Calculations on a (0001)-oriented surface of rhombohedral La2Pd6B (R-3m) (20.5 Å film) with HSE06 yield a computed VBM–CBM gap of 0.0 eV. With PBEsol, we obtain for the (010) surface of IrIn (C2/m) (4.4 Å film) a computed VBM–CBM gap of 0.0 eV. With r²SCAN, we obtain for orthorhombic Mg5Rh6Si (Cmmm) a computed VBM–CBM gap of 0.0 eV. With HISS, we obtain for a free-standing 2D crystal of hexagonal MoTe2 (P-6m2) (4 layers) a computed VBM–CBM gap of 1.4 eV. Measurements on MoTe2 (phase not stated) find an optical gap of 1.1 eV (monolayer, direct gap). With rev-vdW-DF2, we obtain for a free-standing 2D crystal of hexagonal ZrSe2 (P63mc) (2 layers) a computed VBM–CBM gap of 0.3 eV. In the lab, ZrSe2 (P-3m1) shows a band gap of 1.1 eV (film, doped, 1 layer, 300 K, ARPES). Calculations on a (001)-oriented surface of monoclinic PtSbAs (P21/c) (6.3 Å film) with HISS yield a computed VBM–CBM gap of 0.0 eV. Calculations on a (110)-oriented surface of cubic NaRaIrH6 (F-43m) (8.4 Å film) with HSE06 (remark: doubtful: the cells may differ in a second way, such as a distortion that only some of them made, so their differences needn't come from the stated change) yield a computed VBM–CBM gap of 4.0 eV. With HSE06+D3(BJ), we obtain for monoclinic ordered TiS1.5Se0.5 (Pm) (remark: doubtful) a computed VBM–CBM gap of 0.3 eV. With r²SCAN, we obtain for monoclinic RuP (C2/m) a computed VBM–CBM gap of 0.0 eV. Calculations on the (001) surface of In3Se2S2 (C2/m) (19.9 Å film) with MS-B86bl yield a computed VBM–CBM gap of 0.0 eV. Calculations on Pd6MnNiS8 (P2/m) with HSE06 yield a computed VBM–CBM gap of 0.0 eV. Calculations on orthorhombic Cu2HgSiSe2Te2 (Aem2) with mBJ yield a computed VBM–CBM gap of 0.8 eV.